Simulation summary

Formula & Space group & Case & Theory & Volume [Å³/atom] & measured \\
\hline
Mg5Hg3Se16 & R-3 & - & r2SCAN+rVV10 & 23.4 & - \\
Sr2WO5 & Pnma & - & r2SCANh & 13.6 & - \\
Sc$_{4}$MgB$_{4}$N$_{3}$ & #164 & - & r2SCAN meta-GGA & 10.6 & - \\
Re$_{8}$B & #164 & ISPIN = 1 & r2SCAN meta-GGA & 13.8 & - \\
La3GaN4 & Pmc21 & - & r2SCAN meta-GGA & 17.2 & - \\
USi2 & I41/amd & - & r2SCAN meta-GGA & 18.7 & volume 18.14 Å³/atom (diffraction) \\
InC$_{3}$Te & #174 & - & rev-vdW-DF2 & 20.4 & - \\
TaNi$_{4}$H$_{4}$ & #87 & - & DFT (PBEsol) & 7.5 & - \\
Na$_{2}$AuP & #194 & - & HSE06 hybrid DFT & 19.9 & - \\
Ni$_{2}$BeAl & #225 & - & r2SCAN meta-GGA & 10.3 & - \\
SiBCP & #160 & - & r2SCAN meta-GGA & 11.2 & - \\
PbBi$_{2}$S$_{4}$ & #166 & - & r2SCAN meta-GGA & 27.1 & PbBi2S4 (Pnma): volume 25.19 Å³/atom (diffraction) \\
HgBe$_{3}$F$_{6}$ & #8 & ISPIN = 1 & r2SCAN+rVV10 & 17.0 & - \\
InGaTe$_{5}$ & #82 & - & r2SCAN meta-GGA & 34.7 & - \\
silver metasilicate & #36 & - & r2SCAN meta-GGA & 13.4 & Ag2SiO3 (P212121): volume 13.35 Å³/atom (diffraction) \\
LiDy$_{2}$Si$_{2}$ & #127 & - & DFT (PBEsol) & 20.6 & - \\